Simulation summary

At the PBEsol+D3(BJ) level, ordered Mg0.5Zn0.5Te (P-4m2, no. 115) (uniaxially strained by -2.4% along [001]) shows a cell volume per atom of 29.3 Å3/atom.
At the r²SCAN level, MgAgAl4 (C2/m) shows a cell volume per atom of 17.1 Å3/atom.
At the PBEsol level, Cs2CdCl2Br2 (I4/mmm) shows a cell volume per atom of 34.6 Å3/atom.
At the WC level, ZnAlAsS (R3m, no. 160) (ε_biax = -3.6% in the (0001) plane) shows a cell volume per atom of 20.4 Å3/atom.
At the HSE06 level, Cd3Zn3S2Se4 (P3m1, no. 156) (uniaxially strained by -0.8% along [1-100]) shows a cell volume per atom of 24.8 Å3/atom.
At the HSE06 level, ZrCu4Sn (F-43m, no. 216) shows a cell volume per atom of 15.1 Å3/atom.
At the SCAN level, BaCdSe2 (P6_3/mmc, no. 194) shows a cell volume per atom of 28.8 Å3/atom.
According to LDA, Ti2WAl3 (Cmmm, no. 65) has a cell volume per atom of 15.0 Å3/atom.
According to r²SCAN, HfZr4TiN6 (P4mm, no. 99) has a cell volume per atom of 11.6 Å3/atom.
At the PET-OMat-S (machine-learned potential) level, orthorhombic cesium lead bromide (uniaxially strained by -0.8% along [001]) shows a cell volume per atom of 40.5 Å3/atom. When unstrained CsPbBr3 (Pnma) is measured, the volume is 39.66 Å³/atom (293 K, diffraction).
At the PBEsol level, CsAlC2S3O3 (P1, no. 1) shows a cell volume per atom of 18.1 Å3/atom.
According to PBEsol, ordered MgIn1.5Ga0.5O4 (R-3m, no. 166) (ε_biax = -3.6% in the (11-20) plane) has a cell volume per atom of 11.7 Å3/atom.